We ran PBE+U on RbNa2FeO3 [Pnma] and found that its maximum spin magnetic moment on a single atom is 4.100 Bohr magnetons.
When GaSn3 [Fm-3m] (at 6 gigapascals) is calculated with TPSS (remark: doubtful), the electronic DOS in a window of about ±0.2 eV centered on the Fermi energy is 0.575 states/eV per atom and the mean Fermi speed is 11.25 10⁵ m/s.
When PtNiGeSi [Pm] is calculated with r2SCAN+rVV10 (remark: doubtful: it includes the strain energy of another functional's geometry), the formation enthalpy is -0.49 eV/atom.
We ran RPBE on ordered Mg0.5Zn0.5Te [P3m1] (+3% equibiaxial strain in (11-20)) and found that its E(ε) − E(0) is 11.52 meV per atom and its average in-plane normal stress (+ tensile, − compressive) is 1.848 GPa.
When tantalum dioxyfluoride [P4/mmm] (uniaxial strain ∥ [110]: -0.75%) is calculated with GW (G0W0@PBE), the theoretical E_g is 2.92 eV. Experiment gives unstrained TaO2F (perovskite-type with empty A site, Pm-3m) a band gap of 4.1 eV (powder, diffuse reflectance).
When a 2D form of NbWS4 is calculated with DFT (PBE), the electronic DOS in a window of about ±0.2 eV centered on the Fermi energy is 0.429 states/eV per atom.
When HfSSe [P2/m] (+0.75% biaxial strain in the (100) plane) is calculated with DFT (PBE), the theoretical minimum direct energy gap is 0.767 eV.
When In4PAs2Sb [Amm2] is calculated with DFT (PBEsol), the distance from As to its farthest first-shell neighbor is 2.691 angstrom.
We ran PET-OMat-S (machine-learned potential) on Au2PbP2 [Cmcm] (+0.75% equibiaxial strain in (010)) and found that its E(ε) − E(0) is 1.089 meV per atom and its average in-plane normal stress (+ tensile, − compressive) is 1.071 GPa.
We ran DFT (LDA) on L21 MnCo2Ge and found that its electronic DOS in a window of about ±0.2 eV centered on the Fermi energy is 0.395 states/eV per atom, its mean Fermi speed is 4.227 10⁵ m/s, its electron spin polarization in an energy window around E_F is 54.99 %, its G_Hill is 104.6 GPa, its Young's modulus (Voigt–Reuss–Hill average) is 274.9 GPa and its c11 is 330.7 GPa.
We ran DFT (PBEsol) on rutile SnO2 [P42/mnm] (+1% biaxial strain in the (001) plane) and found that its strain along the (001) plane normal is -0.681 %.
We ran DFT (PBEsol) on InBP2 [R3m] (at 4.5 gigapascals) and found that its mean atomic volume is 16.9 Å^3/atom.
When GaAl5As6 [Pmm2] (under uniaxial strain of +2% in the [010] direction, other dimensions fixed) is calculated with PET-OMAD-S (machine-learned potential), the E(ε) − E(0) is 3.392 meV per atom and the tension-positive uniaxial stress is 2.338 GPa.
We ran PET-OMat-S (machine-learned potential) on AlScInN3 [C2/m] (C2 configuration, 57% heteroatomic pairs) and found that its formation enthalpy is -0.87 eV/atom.
We ran DFT (PBEsol) on 2H-gallium phosphide and found that its theoretical E_g is 1.30 eV. In the lab, GaP (P63mc) shows a band gap of 2.19 eV (nanostructure, film, 10 K, photoluminescence excitation).
When InSe [I4/mcm] is calculated with DFT (PBE), the lowest Γ-point phonon frequency excluding acoustic modes (imaginary reported as negative) is -52.58 cm-1.